DFT results

DFT-r2SCAN predicts that LaNiO3 (space group #74) has an atomic volume of 11.1 Å³/atom. Experiment gives LaNiO3 (R-3c) a volume of 11.25 Å³/atom (diffraction).
PBEsol+SOC predicts that CoCuNi2Pt4 (space group #99) has an average DOS within approximately ±0.2 eV of the Fermi level of 1.220 states/eV per atom, a largest local spin magnetic moment μ_spin of 1.864 μ_B and a maximum absolute m_orb over all atomic sites of 0.065 μ_B.